With GGA-PBEsol, we obtain for Sn8S2Se3Te3 (#25) (remark: doubtful: the gap is so narrow that the bands may be crossed or inverted) a calculated minimum direct energy gap of 0.227 eV.
Measurements on WSSe (alloy, P63/mmc) find an optical gap of 1.77 eV (1 layer, micro-photoluminescence peak). Calculations on WSSe (P-3m1) (+1.5% uniaxial strain along [11-20]) with DFT-LDA yield a calculated minimum direct energy gap of 1.614 eV.